DFT results

* NaCaLaF6 (P3), -3% biaxial strain in the (0001) plane: r2SCAN lattice parameter a 5.874 Å, unit cell dimension c 3.855 Å, ρ 4.555 g/cc, mean distance to the closest neighbouring atom 2.275 Å, shortest Na–X distance (X in the first shell) 2.242 Å, maximum first-shell bond length around sodium 2.282 Å
* LaO₈Ta₂Y (P2), -2.4% biaxial strain in the (001) plane: PBEsol (remark: without LO-TO splitting) top zone-centre optical mode 811 1/cm
* Ba2AlNbO6 (Fm-3m), at 1.5 GPa: PBEsol wavenumber of the lowest-lying optical phonon at the Brillouin zone centre (negative if imaginary) 136.3 1/cm, average high-frequency dielectric constant 4.950, long-wavelength index of refraction (isotropic average) 2.225, optical birefringence (extraordinary minus ordinary) 0.000
* CsLiSe (P6̄m2): r2SCAN E_form -1.34 eV per atom
* CN₂NbTa₂ (Cm): HISS volume 10.8 Å^3/atom
* La₂PSe (R3̄m): PBEsol electrical resistivity at 300 K 18.8 uOhm cm
* AgNiTi₂ (P4mm): LDA E_form -0.20 eV per atom
* boron thiophosphate (I222): HSE06+D3 (remark: doubtful: it relaxed to a cell whose proportions differ from the given one's by over 8%) calculated direct band gap 3.772 eV [experimental value: BPS4 (alloy, Ibam): band gap = 3.3 eV (UV-vis-NIR spectroscopy)]
* MnPt (P4/mmm), -0.8% uniaxial strain along [001]: rev-vdW-DF2 (remark: doubtful: the run may have ended in a false, metastable or unconverged electronic or spin state) near-Fermi-level density of states (DOS, window half-width ≈ 0.4 eV) 0.564 states/eV per atom, maximum site-projected spin moment 3.605 μ_B [experimental value: unstrained MnPt (P4/mmm): ordered moment = 4.3 μB (for Mn, atomically ordered)]
* FeNb₂ (P3̄m1): HSE06 bulk modulus B 208 GPa
* shcherbinaite (vanadium(V) oxide), +3% biaxial strain in the (100) plane: MS1 volume 13.5 Å^3/atom [experimental value: unstrained V2O5 (Pmmn): volume = 12.65 Å³/atom (diffraction)]
* L12-ordered Au₃Cu, +1.2% shear strain between [110] and [001]: HISS strain energy Es 0.098 meV per atom, shear stress component 0.330 GPa
* Cu₂HgSSiTe₃ (Cm): HSE06 E_form -0.28 eV per atom
* AgInO₄Zn₂ (I4̄2m), -2% uniaxial strain along [110]: r2SCAN lattice parameter a 4.706 Å, unit cell dimension c 9.886 Å, ρ 6.333 g/cc, mean distance to the closest neighbouring atom 2.028 Å, shortest In–X distance (X in the first shell) 2.066 Å, maximum first-shell bond length around indium 2.069 Å
* In₂Sr (I4₁/amd): vdW-DF-C09 near-Fermi-level density of states (DOS, window half-width ≈ 0.2 eV) 0.560 states/eV per atom
* GePdZr (F4̄3m), on the lattice of TiPdGe: MS2 calculated direct band gap 1.297 eV